crystal & space group & theory & remark & result & observed \\
\hline
Cr4TaN5 & P-6m2 & DFT-r2SCAN & the magnetic order is undecided & max. atomic moment 2.24 μ_B; μ0M 0.00 T & - \\
ZnNb2S4 & F-43m & DFT-r2SCAN & - & max. atomic moment 0.23 μ_B; μ0M 0.00 T; absolute value of the spin polarization at EF 0.0 %; energy gain of the FM state over the most stable alternative spin configuration -9 meV per magnetic atom & - \\
Sr2Y5As5 & I4/mmm & r2SCAN+rVV10 & - & max. atomic moment 0.04 μ_B; μ0M 0.03 T; absolute value of the spin polarization at EF 52 % & - \\
La3Y2C & P63/mmc & DFT-r2SCAN & - & max. atomic moment 0.15 μ_B; μ0M 0.04 T; absolute value of the spin polarization at EF 6 %; energy gain of the FM state over the most stable alternative spin configuration 17 meV per magnetic atom & - \\
RhPd2H2 & I4/mmm & DFT-r2SCAN & - & max. atomic moment 0.67 μ_B; μ0M 0.28 T; absolute value of the spin polarization at EF 48 %; energy gain of the FM state over the most stable alternative spin configuration 18 meV per magnetic atom & - \\
Li2CrO3 & C2/m & r2SCAN+U & - & max. atomic moment 1.67 μ_B; μ0M 0.00 T; energy gain of the FM state over the most stable alternative spin configuration -7 meV per magnetic atom & - \\
Cr2Se2ICl & Pmm2 & r2SCAN+rVV10 & the magnetic order is undecided & max. atomic moment 2.89 μ_B; μ0M 0.48 T; energy gain of the FM state over the most stable alternative spin configuration 0.0 meV per magnetic atom & - \\
MgMnO3 & R-3 & r2SCAN+U & - & max. atomic moment 2.63 μ_B; μ0M 0.72 T; energy gain of the FM state over the most stable alternative spin configuration 2 meV per magnetic atom & ordered moment 2.527 μB (for Mn, 3 K, powder neutron diffraction) \\
CaMnZnP2 & P2/m & DFT-r2SCAN & - & max. atomic moment 3.84 μ_B; μ0M 0.00 T; energy gain of the FM state over the most stable alternative spin configuration -275 meV per magnetic atom & - \\
CrPS & Pmn21 & r2SCAN+rVV10 & - & max. atomic moment 2.75 μ_B; μ0M 0.71 T; energy gain of the FM state over the most stable alternative spin configuration 14 meV per magnetic atom & - \\
Cs2UCl6 & P-3m1 & r2SCAN+rVV10 & the magnetic order is undecided & max. atomic moment 1.87 μ_B; μ0M 0.08 T; energy gain of the FM state over the most stable alternative spin configuration 0.0 meV per magnetic atom & - \\
NiTh2N3 & Immm & DFT-r2SCAN & the magnetic order is undecided & max. atomic moment 0.48 μ_B; μ0M 0.00 T; absolute value of the spin polarization at EF 0.0 %; energy gain of the FM state over the most stable alternative spin configuration -1 meV per magnetic atom & - \\
CuF2 & P21/c & DFT-r2SCAN & - & max. atomic moment 0.76 μ_B; μ0M 0.00 T; energy gain of the FM state over the most stable alternative spin configuration -14 meV per magnetic atom & CuF2 (monoclinic distorted rutile, P21/c): ordered moment 0.75 μB (for Cu, neutron powder diffraction) \\
Li2MgNi3N3 & P-62m & DFT-r2SCAN & - & max. atomic moment 0.55 μ_B; μ0M 0.00 T; absolute value of the spin polarization at EF 0.0 %; energy gain of the FM state over the most stable alternative spin configuration -24 meV per magnetic atom & - \\
Cs2AlAs3O12 & R-3m & DFT-r2SCAN & - & max. atomic moment 0.36 μ_B; μ0M 0.20 T; absolute value of the spin polarization at EF 100 %; energy gain of the FM state over the most stable alternative spin configuration 8 meV per magnetic atom & - \\
Ca2Y7As6 & P-3m1 & DFT-r2SCAN & - & max. atomic moment 0.07 μ_B; μ0M 0.00 T; absolute value of the spin polarization at EF 0.0 %; energy gain of the FM state over the most stable alternative spin configuration -101 meV per magnetic atom & - \\